cubic Li2PdAl (F-43m, no. 216), on the lattice of Li2AgAl | DFT-PBEsol | lowest optical phonon at the zone centre (negative if imaginary) 161.7 cm⁻¹
rhombohedral SnGeSi8C10 (R3m, no. 160) | PET-MAD-S 1.6 (machine-learned potential) | energy of formation -0.09 eV/atom
NiAs-type NbS (P63/mmc) | DFT-r2SCAN (remark: without LO-TO splitting) | top optical phonon 379 cm-1
monoclinic MnNiCl2I2 (Cm, no. 8), +2.4% uniaxial strain along [001], other dimensions held | DFT (LDA) | net moment 1.13 μB/atom
rhombohedral TlNdTe2 (R-3m, no. 166) | WC | density of states within about 0.2 eV of the Fermi level 4.043 states/eV per atom | mean Fermi velocity 0.317 10⁵ m/s | spin polarisation near the Fermi level 98.72 % | largest spin moment on one atom 3.224 μB
HfTiSSe3 (P3m1) | vdW-DF2 (remark: doubtful: it includes the strain energy of another functional's geometry) | energy of formation -1.34 eV/atom
In3AlP4 (Cm) | CHGNet 0.3.0 (machine-learned potential) | volume 24.5 Å³/atom
trigonal V2S3Te (P3m1, no. 156) | PBE+D3(BJ) | density 4.967 g/cm³ | mean distance to the nearest neighbour 2.400 Å | lattice constant a 3.230 Å | lattice constant c 12.05 Å | mean distance from the V site to its 6 nearest neighbours 2.433 Å
C15 YIr2 (Fd-3m, no. 227), -1% biaxial strain in the (001) plane | DFT-PBEsol | lowest optical phonon at the zone centre (negative if imaginary) 54.21 cm⁻¹
gadolinium orthoferrite (GdFeO3) | PBE+U | largest spin moment on one atom 6.840 μB
InAlP2 (P-4m2) | DFT-PBEsol | lattice constant a 4.008 Å | lattice constant c 5.664 Å | density 3.719 g/cm³ | mean distance to the nearest neighbour 2.420 Å
monoclinic Li2TaNbO6 (C2, no. 5), +1% uniaxial strain along [001] | PW91 | theoretical smallest direct gap 3.876 eV
Ga2AlSb3 (P3m1), +1.6% biaxial strain in the (0001) plane | DFT-PBE | strain normal to the (0001) plane -0.470 %
AlB2-type ZrB2 (P6/mmm) | DFT-r2SCAN | volume 10.3 Å³/atom; vs expt.: volume 10.18 Å³/atom (diffraction)
GaVS4 (Cmcm), -0.8% biaxial strain in the (001) plane | DFT-PBEsol | volume 20.0 Å³/atom
orthorhombic Au4CuIn2Sn (Pmm2, no. 25), at 8 GPa | PBE+D3(BJ) | theoretical band gap 0.00 eV
tetragonal La2PtO4 (I4/mmm, no. 139) | DFT-PBEsol | density 8.610 g/cm³ | mean distance to the nearest neighbour 2.076 Å | lattice constant a 3.904 Å | lattice constant c 13.59 Å | mean distance from the Pt site to its 4 nearest neighbours 1.952 Å
Ge3C (Pmn21) | PET-OMAD-S (machine-learned potential) (remark: without LO-TO splitting) | top optical phonon 620 cm-1
tetragonal Hg2TeS (P-4m2, no. 115) | DFT-PBE | energy of formation -0.11 eV/atom
hcp tin (P63/mmc, no. 194), at 1.5 GPa | WC | volume 25.6 Å³/atom; vs expt.: Sn (I41/amd) at ambient pressure: volume 27.05 Å³/atom (diffraction)
cubic Mo6PtSi (Pm-3, no. 200) | PET-OMAD-S (machine-learned potential) | bulk modulus 260 GPa
tetragonal RhCoAl2 (P4/mmm, no. 123), -1.5% uniaxial strain along [100] | MACE-MPA-0 (machine-learned potential) | energy relative to the unstrained cell 2.577 meV/atom | uniaxial stress, positive in tension -4.328 GPa
cubic perovskite BaNbO3 (Pm-3m, no. 221) | SevenNet-l3i5 (machine-learned potential) | bulk modulus 167 GPa
tetragonal YPd2Si2 (I4/mmm, no. 139) | PET-OMat-S (machine-learned potential) | volume 17.2 Å³/atom
hexagonal NbWO4 (P-6m2, no. 187), +0.5% biaxial strain in the (0001) plane | PBE+D3(BJ) | strain normal to the (0001) plane -0.221 %
tetragonal Pb2HfSnO6 (P4/mmm, no. 123) | DFT-PBEsol | volume 13.6 Å³/atom
cubic lanthanum disilicate (La2Si2O7) (Fd-3m, no. 227) | r²SCAN+rVV10 (remark: without LO-TO splitting) | top optical phonon 684 cm-1
cubic NbW (Pm-3m, no. 221), at 12 GPa | DFT-PBE | volume 16.2 Å³/atom
cubic V6Cu6B (Fd-3m, no. 227) | DFT-PBE | volume 12.5 Å³/atom
tetragonal Al2SbBi (P4mm, no. 99) | r²SCAN+D3(BJ) (remark: doubtful: it includes the strain energy of another functional's geometry) | energy of formation 0.04 eV/atom
orthorhombic TiNbAl2 (Pmmm, no. 47) | DFT (LDA) | density of states within about 0.2 eV of the Fermi level 0.666 states/eV per atom | mean Fermi velocity 3.867 10⁵ m/s
In3Al2GaSe6, ultrathin sheet | DFT-PBE | lattice constant a 6.806 Å | mean distance to the nearest neighbour 2.573 Å | height between the outermost atoms 5.145 Å | shortest distance from Se to its first shell of neighbours 2.498 Å | longest distance from Se to its first shell of neighbours 2.657 Å